First-principles data

According to HSE06, orthorhombic K2AgAs (Cmcm) has a calculated smallest direct gap of 1.95 eV. At the r2SCAN level, CdGa3Sb4 (P-43m) shows a volume per atom of 30.1 Å³/atom. At the HSE06 level, orthorhombic Au2BrF (Cmm2) shows a calculated smallest direct gap of 1.86 eV. At the an independent-particle absorption spectrum (r2SCAN, shifted to HSE06's gap) level, cubic RbSb(BF4)F3 (P2_13) (gap: HSE06, wavelength: 193, thickness: 500) shows a calculated absorption onset offset E_onset − Eg of 0.06 eV, a RI at 193 nm of 1.67 and a birefringence Δn at 193 nm of 0.000. At the r2SCAN+rVV10 level, cubic Cs2HfI6 (Fm-3m) shows a low-frequency dielectric constant of 7.3. At the optB86b-vdW level, trigonal ZrTeSe (P3m1) shows a formation energy of -1.13 eV atom⁻¹. According to r2SCAN+rVV10, monoclinic CsLaGeTe4 (P2_1) has a total magnetic moment per atom of 0.00 μB per atom. According to r2SCAN+rVV10, tetragonal Zr3PdN (I4/mcm) has a degree of current spin polarization (negative when minority-spin dominated) of 0.0 %, a root mean square Fermi velocity of 2.48 10⁵ m/s, a minimum plasma energy ħω_p over all directions of 2.66 eV, a ρ0λ of 15.5 10⁻¹⁶ Ω m², a resistivity × electron MFP, best axis of 12.1 10⁻¹⁶ Ω m² and a ρ × λ (worst-case axis) of 17.9 10⁻¹⁶ Ω m². At the r2SCAN level, tetragonal BaGa4As4O13 (I-4) shows a formation energy of -1.73 eV atom⁻¹. At the r2SCAN level, AgRhS2 (Fd-3m) shows a calculated smallest direct gap of 0.64 eV. According to HSE06, monoclinic BAsO3 (P2_1) has a calculated band-gap energy of 5.64 eV. According to a relaxation time of 10 fs in r2SCAN with spin-orbit coupling, monoclinic TiSe3 (P2_1/m) (temperature: 600, doping: 21) has a maximum n-type power factor at 600 K (τ = 10 fs) of 82.0 μW/(cm K²) and a maximum p-type power factor at 600 K (τ = 10 fs) of 19.8 μW/(cm K²). At the r2SCAN+rVV10 level, tetragonal Cs2SrI4 (I4/mmm) shows a volume per atom of 54.3 Å³/atom. At the r2SCAN level, tetragonal HfH (P4_2/mmc) shows a line resistivity at 8 nm linewidth and 300 K (square cross-section, r2SCAN) of 19.1 micro-ohm cm. At the HSE06 level, tetragonal K2TeI4 (P4/mmm) shows a calculated band-gap energy of 1.62 eV. At the PBEsol, from the optical spectrum level, LiCuAl (P63/mmc) (wavelength: 250, thickness: 10) shows a conduction-electron plasma energy of 6.95 eV. At the r2SCAN level, orthorhombic CoNiBe2 (Pmc2_1) shows a total magnetic moment per atom of 0.00 μB per atom. According to GW (G0W0@r2SCAN), orthorhombic AlPS4 (P222) (start: r²SCAN) has a calculated band-gap energy of 4.61 eV. At the r2SCAN+rVV10 level, tetragonal MnTlAs (P4/nmm) shows a maximum local moment m_max of 3.85 μ_B, a μ0M of 0.00 T and an energetic preference for ferromagnetism over the lowest-lying alternative ordering of -346 meV per magnetic atom. According to phonons alone in PBEsol, at 300 K, rhombohedral TiBH (R-3m) has an electron mean free path at 300 K of 26.1 nm. According to PBEsol, Reuss's bound at 300 K, hexagonal ZrP has a bulk modulus in the Reuss approximation at 300 K calculated with the PBEsol functional of 142 GPa. According to r2SCAN, ZrIn2 (Cmmm) has a formation energy of -0.40 eV atom⁻¹. As measured, ZrIn2 (I41/amd) has a formation enthalpy of -114.6 kJ/mol, or -0.3959 eV/atom (298 K, drop solution calorimetry in liquid aluminium). At the r2SCAN level, monoclinic BaNbVO6 (Pc) (remark: without LO-TO splitting) shows an ω_max(Γ) of 893 cm⁻¹. According to r2SCAN+D4, α-GeTe (R3m) has a formation energy of -0.04 eV atom⁻¹. In experiments on GeTe (R3m), the formation enthalpy is -49.6 kJ/mol (at 298 K). At the RPBE level, tetragonal CaAg5P (P4/nmm) (compare: mixture) shows a volume V from the Hammer–Hansen–Nørskov functional (RPBE) of 19.92 Å³/atom and a ΔEf (RPBE) of -0.267 eV atom⁻¹. According to r2SCAN, for its lowest face, tetragonal PrAcO2Te (P4/nmm) (remark: 4f levels left out) has a surface energy γ of 0.69 J/m2 and a surface IP of 3.55 eV. According to optB86b-vdW, orthorhombic BeSiN2 (Pna2_1) has a density ρ of 3.21 g/cm^3 and an energy above the convex hull of competing phases of -155 meV per atom. In experiments on it, the density is 3.24 g/cm³ (298 K, X-ray). According to r2SCAN, cubic Cs2Ca2W3O12 (P2_13) has a formation energy of -2.67 eV atom⁻¹. According to PBEsol, hexagonal BaPtP (P-6m2) (wavelength: 633, thickness: 10) has a chroma C* of 26, a solar absorptance αs (flat surface) of 47 %, a T_vis (daylight, 10 nm thick film) of 57 %, a spectral bandwidth of optical hyperbolicity of 0.61 eV and an absolute reflectance anisotropy between polarizations at 633 nm of 46 points. According to HSE06, monoclinic Hg2SO4 (P2/c) has a calculated band-gap energy of 3.18 eV. At the HSE06 level, tetragonal BaCdPF (P4/nmm) shows a formation energy of -1.95 eV atom⁻¹. At the HSE06 level, orthorhombic NaAlTe2 (Fdd2) shows a calculated band-gap energy of 3.02 eV.